Simulation summary

| compound | space group | system | method | remark | result | measured |
|---|---|---|---|---|---|---|
| Mg1 Na1 O2 Rb1 | C2/c | +1.5% equibiaxial strain in (001) | r²SCAN | - | cell parameter a 6.841 angstrom; b-axis length 10.24 angstrom; lattice constant c 5.498 angstrom; crystallographic density D_x 3.394 g/cm^3; mean nearest-neighbour distance 2.253 angstrom; shortest Rb–neighbor distance in the first coordination shell 2.955 angstrom | - |
| Y2O3 | Pbcn | at 15 GPa | r²SCAN | - | cell parameter a 8.077 angstrom; b-axis length 5.617 angstrom; lattice constant c 5.731 angstrom; crystallographic density D_x 5.768 g/cm^3; mean nearest-neighbour distance 2.183 angstrom; shortest Y–neighbor distance in the first coordination shell 2.182 angstrom | Y2O3 (cubic, Mn2O3 type, Ia-3) at ambient pressure: density = 5.01 g/cm³ (X-ray cell dimensions) |
| Ge2 Mg1 Sr1 Zn2 | P-3m1 | -0.8% equibiaxial strain in (0001) | r²SCAN | - | cell parameter a 4.237 angstrom; lattice constant c 7.945 angstrom; crystallographic density D_x 5.216 g/cm^3; mean nearest-neighbour distance 2.665 angstrom; shortest Zn–neighbor distance in the first coordination shell 2.469 angstrom; d_max from Zn to its first coordination shell 2.469 angstrom | - |
| GdSiO | C2/m | -1% uniaxial strain along [11-20] | GGA-PBEsol | - | cell parameter a 6.530 angstrom; b-axis length 3.800 angstrom; lattice constant c 8.631 angstrom; crystallographic density D_x 6.453 g/cm^3; mean nearest-neighbour distance 2.299 angstrom; shortest Si–neighbor distance in the first coordination shell 2.389 angstrom | - |
| Al4 In1 N2 P3 | R3m | +3% equibiaxial strain in (10-10) | r²SCAN | - | cell parameter a 3.621 angstrom; lattice constant c 46.20 angstrom; crystallographic density D_x 3.186 g/cm^3; mean nearest-neighbour distance 2.117 angstrom; shortest N–neighbor distance in the first coordination shell 1.897 angstrom; d_max from N to its first coordination shell 1.912 angstrom | - |
| Al1 O4 W1 | C2/m | - | HSE | - | cell parameter a 9.097 angstrom; b-axis length 5.707 angstrom; lattice constant c 4.552 angstrom; crystallographic density D_x 7.730 g/cm^3; mean nearest-neighbour distance 1.897 angstrom; lattice parameter β (conventional cell) 92.38 ° | a = 9.069, b = 5.705, c = 4.541 Å (X-ray diffraction, on the paper's own axes), density = 7.69 g/cm³ (single crystal) |
| Hf1 S2 Se2 Ti1 | P-3m1 | - | r²SCAN+D3(BJ) | - | cell parameter a 3.588 angstrom; lattice constant c 11.86 angstrom; crystallographic density D_x 5.631 g/cm^3; mean nearest-neighbour distance 2.547 angstrom; average distance between Ti and its 6 nearest neighbours 2.462 angstrom | - |
| CrB-type YGe | - | +1.6% equibiaxial strain in (001) | r²SCAN | - | cell parameter a 4.349 angstrom; b-axis length 10.91 angstrom; lattice constant c 3.921 angstrom; crystallographic density D_x 5.770 g/cm^3; mean nearest-neighbour distance 2.837 angstrom; shortest Ge–neighbor distance in the first coordination shell 2.687 angstrom | YGe (Cmcm): a = 4.262, b = 10.694, c = 3.941 Å (powder, diffraction, on the paper's own axes) |
| InSb (indium antimonide) | Cmc2_1 | - | r²SCAN | - | cell parameter a 4.628 angstrom; b-axis length 8.001 angstrom; lattice constant c 7.610 angstrom; crystallographic density D_x 5.576 g/cm^3; mean nearest-neighbour distance 2.836 angstrom; average distance between Sb and its 4 nearest neighbours 2.839 angstrom | InSb (zincblende, F-43m): density = 5780 kg/m³ (298 K) |
| In2GaAlN4 | P-42m | -3% biaxial strain in the (001) plane | r²SCAN | - | cell parameter a 4.551 angstrom; lattice constant c 4.921 angstrom; crystallographic density D_x 6.231 g/cm^3; mean nearest-neighbour distance 1.962 angstrom; shortest Al–neighbor distance in the first coordination shell 1.895 angstrom; d_max from Al to its first coordination shell 1.895 angstrom | - |
| Fe1 La1 Mn1 Si2 | I-4m2 | - | r²SCAN | doubtful | cell parameter a 4.149 angstrom; lattice constant c 10.17 angstrom; crystallographic density D_x 5.800 g/cm^3; mean nearest-neighbour distance 2.577 angstrom | - |
| C4 Mo1 Si2 Ti1 | P3m1 | at 8 GPa | r²SCAN | - | cell parameter a 3.126 angstrom; lattice constant c 10.65 angstrom; crystallographic density D_x 4.568 g/cm^3; mean nearest-neighbour distance 1.904 angstrom; shortest Ti–neighbor distance in the first coordination shell 1.947 angstrom; d_max from Ti to its first coordination shell 2.102 angstrom | - |
| Hf2TiMnAl3 | P6mm | +1% uniaxial strain along [11-20] | r²SCAN | doubtful | cell parameter a 5.224 angstrom; lattice constant c 5.117 angstrom; crystallographic density D_x 7.380 g/cm^3; mean nearest-neighbour distance 2.667 angstrom; shortest Hf–neighbor distance in the first coordination shell 2.957 angstrom; d_max from Hf to its first coordination shell 3.302 angstrom | - |
| Cd4 Se5 Sn1 | I4/mmm | uniaxially strained by -2% along [110] | r²SCAN | - | cell parameter a 4.038 angstrom; lattice constant c 28.89 angstrom; crystallographic density D_x 6.793 g/cm^3; mean nearest-neighbour distance 2.817 angstrom; shortest Sn–neighbor distance in the first coordination shell 2.818 angstrom; d_max from Sn to its first coordination shell 2.945 angstrom | - |
| Ru2 Ta1 Zr1 | P4/mmm | - | r²SCAN | - | cell parameter a 3.156 angstrom; lattice constant c 6.629 angstrom; crystallographic density D_x 11.93 g/cm^3; mean nearest-neighbour distance 2.749 angstrom | - |
| InSe | C2/m | -4.5% uniaxial strain along [001] | HSE06+D3 | - | cell parameter a 11.62 angstrom; b-axis length 4.104 angstrom; lattice constant c 4.875 angstrom; crystallographic density D_x 5.883 g/cm^3; mean nearest-neighbour distance 2.669 angstrom; shortest Se–neighbor distance in the first coordination shell 2.669 angstrom | unstrained InSe (phase not stated): density = 5.55 g/cm³ |
| PtTe2 (platinum ditelluride) | P-3m1 | -1.6% equibiaxial strain in (0001) | r²SCAN | - | cell parameter a 3.981 angstrom; crystallographic density D_x 9.495 g/cm^3; mean nearest-neighbour distance 2.690 angstrom; shortest Pt–neighbor distance in the first coordination shell 2.690 angstrom; d_max from Pt to its first coordination shell 2.690 angstrom | unstrained PtTe2 (CdI2 type, P-3m1): a = 4.01, c = 5.201 Å; unstrained PtTe2 (moncheite, P-3m1): density = 10.16 g/cm³ |
| Ti2AlC MAX phase | - | - | r²SCAN | - | cell parameter a 3.055 angstrom; lattice constant c 13.72 angstrom; crystallographic density D_x 4.037 g/cm^3; mean nearest-neighbour distance 2.299 angstrom | a = 3.04 Å (Cr2AlC type), density = 4.11 g/cm³ (theoretical density from lattice parameters) |
| B2 Ba1 O7 Sb2 | R32 | - | r²SCAN | - | cell parameter a 5.102 angstrom; lattice constant c 22.03 angstrom; crystallographic density D_x 5.160 g/cm^3; mean nearest-neighbour distance 1.668 angstrom | - |
| ZrNiCuAl | P63mc | - | r²SCAN | - | cell parameter a 4.148 angstrom; lattice constant c 7.981 angstrom; crystallographic density D_x 6.714 g/cm^3; mean nearest-neighbour distance 2.525 angstrom | - |
| LiSr2AgO4 | P4/mmm | - | r²SCAN | - | cell parameter a 5.715 angstrom; lattice constant c 3.403 angstrom; crystallographic density D_x 5.290 g/cm^3; mean nearest-neighbour distance 2.171 angstrom | - |
| In1 S1 Sc2 | C2/m | - | r²SCAN | - | cell parameter a 6.186 angstrom; b-axis length 3.573 angstrom; lattice constant c 7.833 angstrom; crystallographic density D_x 4.708 g/cm^3; mean nearest-neighbour distance 2.679 angstrom; average distance between In and its 6 nearest neighbours 3.078 angstrom | - |
| Y6NbO12 | R-3 | - | r²SCAN | - | cell parameter a 9.785 angstrom; lattice constant c 9.305 angstrom; crystallographic density D_x 5.283 g/cm^3; mean nearest-neighbour distance 2.129 angstrom | - |
| VNi2Al3 | P4/mmm | - | r²SCAN | - | cell parameter a 2.779 angstrom; lattice constant c 9.725 angstrom; crystallographic density D_x 5.510 g/cm^3; mean nearest-neighbour distance 2.507 angstrom; average distance between Al and its 13 nearest neighbours 2.655 angstrom | - |
| Ga1 Nb1 Pt1 | F-43m | - | r²SCAN | - | cell parameter a 6.027 angstrom; crystallographic density D_x 10.85 g/cm^3; mean nearest-neighbour distance 2.610 angstrom | - |
| Sn2GeSi | Pmm2 | +1.5% biaxial strain in the (001) plane | r²SCAN | - | cell parameter a 4.306 angstrom; b-axis length 4.363 angstrom; lattice constant c 6.041 angstrom; crystallographic density D_x 4.948 g/cm^3; mean nearest-neighbour distance 2.577 angstrom; shortest Sn–neighbor distance in the first coordination shell 2.624 angstrom | - |
| Sr2YAgSe4 | P2/m | - | r²SCAN | - | cell parameter a 7.333 angstrom; b-axis length 4.276 angstrom; lattice constant c 7.411 angstrom; crystallographic density D_x 5.224 g/cm^3; mean nearest-neighbour distance 2.947 angstrom; lattice parameter β (conventional cell) 109.8 ° | - |
| NiO2F2 | P-1 | -2.4% uniaxial strain along [010] | r²SCAN+rVV10 | - | cell parameter a 4.727 angstrom; b-axis length 4.767 angstrom; lattice constant c 5.306 angstrom; crystallographic density D_x 4.017 g/cm^3; mean nearest-neighbour distance 1.599 angstrom; shortest F–neighbor distance in the first coordination shell 1.812 angstrom | - |
| Ba1 Ca1 Mg1 Te3 | Cmcm | +1.5% equibiaxial strain in (100) | r²SCAN | - | cell parameter a 4.586 angstrom; b-axis length 15.56 angstrom; lattice constant c 12.02 angstrom; crystallographic density D_x 4.526 g/cm^3; mean nearest-neighbour distance 2.984 angstrom; shortest Ba–neighbor distance in the first coordination shell 3.579 angstrom | - |
| Fe1 V4 | I4/m | at 6 GPa | GGA-PBEsol | - | cell parameter a 6.432 angstrom; lattice constant c 2.869 angstrom; crystallographic density D_x 7.264 g/cm^3; mean nearest-neighbour distance 2.472 angstrom; mean V-site bond distance (CN = 12) 2.615 angstrom | - |
| KNaAg2C4N4 | P2/m | at 6 GPa | GGA-PBEsol | - | cell parameter a 6.215 angstrom; b-axis length 3.318 angstrom; lattice constant c 8.516 angstrom; crystallographic density D_x 3.632 g/cm^3; mean nearest-neighbour distance 1.525 angstrom; shortest Ag–neighbor distance in the first coordination shell 2.006 angstrom | - |
| Mg2 S3 Se1 Zn2 | P3m1 | - | HSE | - | cell parameter a 3.980 angstrom; lattice constant c 12.93 angstrom; crystallographic density D_x 3.319 g/cm^3; mean nearest-neighbour distance 2.391 angstrom | - |